Computed values

- GaAl3P3As [Pmm2, orthorhombic]: PET-OMAD-S (machine-learned potential) isotropic shear modulus μ (Hill approximation) 41.21 GPa, Hill Young's modulus EH 105.0 GPa, Poisson's ratio (Voigt–Reuss–Hill average) 0.275, Vickers hardness (empirical model) 6.222 GPa, isotropic aggregate VP 6.484 km s⁻¹, transverse elastic wave velocity in the polycrystal 3.614 km s⁻¹
- SrAu2GeSn [Imm2]: HSE06 calculated electronic band gap 0.00 eV
- Bi2S2Te [C2/m, monoclinic], +1.5% strain applied along the [100] axis: r2SCAN+D3(BJ) calculated lowest direct band-gap energy E_dir 1.454 eV
- InGa2As2Sb [Cm, monoclinic]: PBEsol volume per atom 26.5 Å^3/atom
- ZnAl2Se4 [I-42m, tetragonal]: r2SCAN volume per atom 24.0 Å^3/atom; vs experiment: ZnAl2Se4 (I-4): volume = 23.58 Å³/atom (diffraction)
- CdAsSe3 [R-3], on the lattice of CdPSe3: mBEEF calculated electronic band gap 1.64 eV
- Li2Zn3 [P-3m1, trigonal]: r2SCAN calculated electronic band gap 0.00 eV
- CsKSe [F-43m, cubic]: MACE-MPA-0+D3(BJ) (machine-learned potential) isotropic aggregate VP 2.502 km s⁻¹, transverse elastic wave velocity in the polycrystal 1.370 km s⁻¹, elastic Debye temperature θD 128.3 K
- BaSr3O4 [Pm-3m, cubic]: PBEsol volume per atom 17.9 Å^3/atom
- YScAl2N4 [C2/m, monoclinic]: r2SCAN+D3(BJ)-ATM total (electronic + ionic) dielectric constant 33.7
- MgTi2Cr [P4/mmm, tetragonal], at the lattice parameters of MgTi2Mo: PBEsol (remark: without LO-TO splitting) highest optical phonon frequency at Γ 286 cm⁻¹
- Cd2MnI5Cl [Cm, monoclinic]: rVV10 formation enthalpy -0.91 eV/atom
- CaMgAu2Ga [F222]: MS1 density of states within about 0.4 eV of the Fermi energy 0.430 states/eV per atom
- Ca4AlCo3O10 [Cm, monoclinic]: PBEsol (remark: doubtful) excess enthalpy over a mechanical mixture of Ima2 Ca2Al2O5 and Ima2 Ca2Co2O5 8.995 meV/atom
- BaAu2SiTe3Se [P1, triclinic], -0.8% strain applied along the [100] axis: HSE06 volume per atom 32.7 Å^3/atom
- Zr2MoAu [Fm-3m, cubic]: EAM (force field) lowest optical phonon frequency at Γ (imaginary shown as negative) 104.8 cm⁻¹
- Sr2SnS4 [P21/m]: PET-MAD-S 1.6 (machine-learned potential) (remark: without LO-TO splitting) highest optical phonon frequency at Γ 383 cm⁻¹
- Ag2PbGeCl6 [R3, rhombohedral]: r2SCAN calculated lowest direct band-gap energy E_dir 3.384 eV
- Ta2Ir [I4/mmm, tetragonal]: LDA volume per atom 16.1 Å^3/atom
- Y3CuZn2 [P4/mmm, tetragonal]: HSE06 C33 100.0 GPa, C44 39.70 GPa, Poisson's ratio (Voigt–Reuss–Hill average) 0.272, isotropic aggregate VP 4.376 km s⁻¹, transverse elastic wave velocity in the polycrystal 2.451 km s⁻¹, elastic Debye temperature θD 287.6 K
- La2ScAg3 [P4/mmm]: PET-OMat-S (machine-learned potential) volume per atom 25.3 Å^3/atom
- NbWB2 [Pmc2_1, orthorhombic]: LDA density of states within about 0.2 eV of the Fermi energy 0.371 states/eV per atom
- SrYSi [P4/nmm, tetragonal]: HISS+SOC calculated electronic band gap 0.00 eV
- YInGe2O7 [C2, monoclinic], under biaxial strain of -1% in the (001) plane: PBEsol total (electronic + ionic) dielectric constant 12.9